DFT results

Task: estimate the PBEsol result for Cs2CAs2 (I4/mmm, tetragonal) (remark: doubtful).
Answer: unit cell dimension c 10.28 Å

As measured, unstrained Mo2B (CuAl2 type (C16), I4/mcm) has a = 5.54, c = 4.74 Å. As measured, unstrained Mo2B (CuAl2 type, I4/mcm) has a density of 9.31 g/cm³ (X-ray density).
Q: What does r²SCAN give for tetragonal dimolybdenum boride ((100) biaxial strain, ε = -1.5%)?
A: The unit cell dimension c is 4.686 Å, the D_calc is 9.370 g cm⁻³, the mean nearest-neighbor separation is 2.353 Å, the min. Mo–1NN distance is 2.357 Å, the maximum first-shell Mo–neighbour separation r_max is 3.023 Å and the ε_zz (z normal to the (100) plane) is 1.296 %.

Task: estimate the r²SCAN result for In5C3N (P6_3mc, hexagonal) ((10-10) biaxial strain, ε = -1.5%).
Answer: unit cell dimension c 24.96 Å, D_calc 6.995 g cm⁻³, mean nearest-neighbor separation 2.185 Å, min. In–1NN distance 2.124 Å, maximum first-shell In–neighbour separation r_max 2.530 Å and ε_zz (z normal to the (10-10) plane) 1.245 %

Q: What does PBEsol give for Co3Ga (I4/mmm, tetragonal) (remark: doubtful)?
A: The unit cell dimension c is 6.802 Å.

Task: estimate the PBEsol result for FeTi2Si2 (P4/mbm, tetragonal) ((100) biaxial strain, ε = +1.5%).
Answer: unit cell dimension c 3.838 Å, D_calc 4.995 g cm⁻³, mean nearest-neighbor separation 2.392 Å, min. Ti–1NN distance 2.520 Å, maximum first-shell Ti–neighbour separation r_max 3.172 Å and ε_zz (z normal to the (100) plane) -1.409 %

Q: What does r²SCAN give for Ca4Ag3Ge (R-3m, rhombohedral) (uniaxial [11-20] strain of +1.6%)?
A: The unit cell dimension c is 25.57 Å, the D_calc is 4.655 g cm⁻³, the mean nearest-neighbor separation is 3.118 Å, the min. Ge–1NN distance is 3.119 Å, the maximum first-shell Ge–neighbour separation r_max is 3.170 Å and the average Poisson strain is -0.392 %.

Q: What does HSE06 give for Pb4CdS4Te (I4/m, tetragonal) (uniaxial [100] strain of -0.5%)?
A: The unit cell dimension c is 5.985 Å, the D_calc is 7.345 g cm⁻³, the mean nearest-neighbor separation is 2.797 Å, the min. Pb–1NN distance is 2.769 Å, the maximum first-shell Pb–neighbour separation r_max is 3.360 Å and the average Poisson strain is 0.131 %.

In experiments on unstrained TaPd3 (I4/mmm), a = 3.88, c = 7.978 Å (diffraction).
Task: estimate the r²SCAN result for D022 TaPd3 (I4/mmm) (+2.4% uniaxial strain along [100]).
Answer: unit cell dimension c 7.972 Å, D_calc 13.54 g cm⁻³, mean nearest-neighbor separation 2.765 Å, min. Ta–1NN distance 2.762 Å, maximum first-shell Ta–neighbour separation r_max 2.831 Å and average Poisson strain -0.892 %

As measured, HgF (I4/mmm) at ambient pressure has a = 3.673, c = 10.884 Å.
Task: estimate the HSE06+D3 result for mercury(I) fluoride (HgF) (I4/mmm, tetragonal) (at p = 1.5 GPa) (remark: doubtful: two programs disagree under rev-vdW-DF2).
Answer: unit cell dimension c 10.98 Å, mean nearest-neighbor separation 2.156 Å, min. F–1NN distance 2.156 Å and maximum first-shell F–neighbour separation r_max 2.156 Å

Q: What does r²SCAN give for V6Ga2C (I4/mmm, tetragonal) ((100) biaxial strain, ε = +0.75%)?
A: The unit cell dimension c is 6.994 Å, the D_calc is 6.625 g cm⁻³, the mean nearest-neighbor separation is 2.155 Å, the min. C–1NN distance is 1.976 Å and the maximum first-shell C–neighbour separation r_max is 2.034 Å.

Task: estimate the PBEsol result for Co4Rh5Zn (P4/mmm, tetragonal) (uniaxial [100] strain of +2%).
Answer: unit cell dimension c 17.51 Å, D_calc 10.92 g cm⁻³, mean nearest-neighbor separation 2.546 Å, min. Co–1NN distance 2.520 Å, maximum first-shell Co–neighbour separation r_max 2.686 Å and average Poisson strain -0.510 %

Task: estimate the r²SCAN+rVV10 result for Sn2PtSe6 (P-3m1, trigonal) (remark: doubtful: two programs disagree under rev-vdW-DF2).
Answer: unit cell dimension c 17.83 Å

Task: estimate the r²SCAN result for Mg12Zn2In3Ga (P-6, hexagonal) ((10-10) biaxial strain, ε = +3%).
Answer: unit cell dimension c 6.944 Å, D_calc 3.554 g cm⁻³, mean nearest-neighbor separation 2.872 Å, min. In–1NN distance 2.907 Å, maximum first-shell In–neighbour separation r_max 3.472 Å and ε_zz (z normal to the (10-10) plane) -2.204 %

Task: estimate the r²SCAN result for CoNiP (P4/nmm, tetragonal) ((100) biaxial strain, ε = +3%).
Answer: unit cell dimension c 5.843 Å, D_calc 7.519 g cm⁻³, mean nearest-neighbor separation 2.169 Å, min. Ni–1NN distance 2.246 Å, maximum first-shell Ni–neighbour separation r_max 2.372 Å and ε_zz (z normal to the (100) plane) -3.211 %

Q: What does HSE06 give for KNaSr2Cl6 (R3, rhombohedral) ((10-10) biaxial strain, ε = -0.8%)?
A: The unit cell dimension c is 19.59 Å, the D_calc is 2.380 g cm⁻³, the mean nearest-neighbor separation is 2.885 Å, the min. Cl–1NN distance is 2.857 Å, the maximum first-shell Cl–neighbour separation r_max is 3.245 Å and the ε_zz (z normal to the (10-10) plane) is 0.838 %.

Q: What does r²SCAN give for HfZr4Zn (P4/mmm, tetragonal) ((100) biaxial strain, ε = +0.75%)?
A: The unit cell dimension c is 12.60 Å, the D_calc is 7.733 g cm⁻³, the mean nearest-neighbor separation is 3.051 Å, the min. Zn–1NN distance is 2.917 Å, the maximum first-shell Zn–neighbour separation r_max is 3.245 Å and the ε_zz (z normal to the (100) plane) is -0.731 %.

Q: What does r²SCAN give for TiVN2 (R-3m, rhombohedral) (uniaxial [11-20] strain of -2.4%)?
A: The unit cell dimension c is 14.50 Å, the D_calc is 5.871 g cm⁻³, the mean nearest-neighbor separation is 2.067 Å, the min. Ti–1NN distance is 2.077 Å, the maximum first-shell Ti–neighbour separation r_max is 2.099 Å and the average Poisson strain is 0.608 %.

Task: estimate the PBEsol result for Ti4NbCo5 (P4/mmm, tetragonal) ((100) biaxial strain, ε = -2.4%).
Answer: unit cell dimension c 15.09 Å, D_calc 7.604 g cm⁻³, mean nearest-neighbor separation 2.507 Å, min. Ti–1NN distance 2.438 Å, maximum first-shell Ti–neighbour separation r_max 2.539 Å and ε_zz (z normal to the (100) plane) 4.009 %

Q: What does r²SCAN give for AuSbO2 (R-3m, rhombohedral) ((0001) biaxial strain, ε = -2%) (remark: doubtful)?
A: The unit cell dimension c is 18.66 Å and the mean nearest-neighbor separation is 2.100 Å.

Q: What does HSE06 give for CsMg4SbAs2 (P4/mmm, tetragonal) ((100) biaxial strain, ε = +2%)?
A: The unit cell dimension c is 11.38 Å, the D_calc is 3.473 g cm⁻³, the mean nearest-neighbor separation is 2.862 Å, the min. Mg–1NN distance is 2.630 Å, the maximum first-shell Mg–neighbour separation r_max is 3.247 Å and the ε_zz (z normal to the (100) plane) is -0.520 %.

Task: estimate the HSE06 result for SnHg3Se4 (I-42m, tetragonal) (uniaxial [100] strain of +1%).
Answer: unit cell dimension c 12.57 Å, D_calc 6.792 g cm⁻³, mean nearest-neighbor separation 2.715 Å, min. Sn–1NN distance 2.881 Å, maximum first-shell Sn–neighbour separation r_max 2.881 Å and average Poisson strain -0.438 %

Q: What does PBEsol give for Nb2MnAu9 (P4/mmm, tetragonal) (remark: doubtful)?
A: The unit cell dimension c is 12.03 Å.

Q: What does HSE06+D3 give for lead tetrafluoride (PbF4) (C2/c, monoclinic) (remark: doubtful: two programs disagree under rev-vdW-DF2)?
A: The unit cell dimension c is 7.154 Å.

Q: What does HSE06 give for Pb4GeS2Se3 (R-3m, rhombohedral) ((11-20) biaxial strain, ε = -0.5%)?
A: The unit cell dimension c is 51.72 Å, the D_calc is 7.512 g cm⁻³, the mean nearest-neighbor separation is 2.941 Å, the min. S–1NN distance is 2.965 Å, the maximum first-shell S–neighbour separation r_max is 2.983 Å and the ε_zz (z normal to the (11-20) plane) is 0.352 %.